Experiment gives AuSn4 (Aea2) a volume of 24.84 Å³/atom (diffraction). When eta-AuSn<sub>4</sub> (space group Ccce, orthorhombic) is calculated with PET-MAD-S 1.6 (machine-learned potential), the volume is 25.6 A^3/atom.
When a freestanding sheet of Sb<sub>2</sub>SeTe<sub>2</sub> (strained +3% along both in-plane axes) is calculated with PBE+D3(BJ) (remark: doubtful), the EA is 4.50 eV.
We ran DFT (PBEsol) on tetragonal SnGe<sub>2</sub>Se<sub>3</sub> (space group I4/mmm, tetragonal) and found that its formation energy from the elements is -0.29 eV per atom.
When orthorhombic Ru<sub>2</sub>NiAl<sub>3</sub> (space group Cmmm, orthorhombic) ((001)-plane biaxial strain: +0.75%) is calculated with DFT (PBEsol), the volume is 12.8 A^3/atom.
We ran r2SCAN meta-GGA on TiReSi (space group P-62m) (+1% uniaxial strain along [0001]) and found that its N(E) within ~0.2 eV of E<sub>F</sub> is 0.227 states/eV per atom, its energy relative to the unstrained structure is 1.243 meV/atom and its uniaxial stress σ (positive in tension) is 2.781 GPa.
When rhombohedral LiPtF<sub>6</sub> (space group R-3, rhombohedral) ((0001)-plane biaxial strain: +1.5%) is calculated with DFT (PBEsol), the N(E) within ~0.2 eV of E<sub>F</sub> is 0.969 states/eV per atom, the energy relative to the unstrained structure is -0.282 meV/atom and the mean biaxial stress (tension positive) is 0.387 GPa.
We ran revTPSS on Fe2PdNi (space group P4/mmm) (remark: doubtful) and found that its ⟨v<sub>F</sub>⟩ is 4.998 10⁵ m/s.
When ZnCdTe2 (space group P-4m2) (+1.2% biaxial strain in the (001) plane) is calculated with PBE0, the computed direct gap E<sub>g</sub>,dir is 2.612 eV.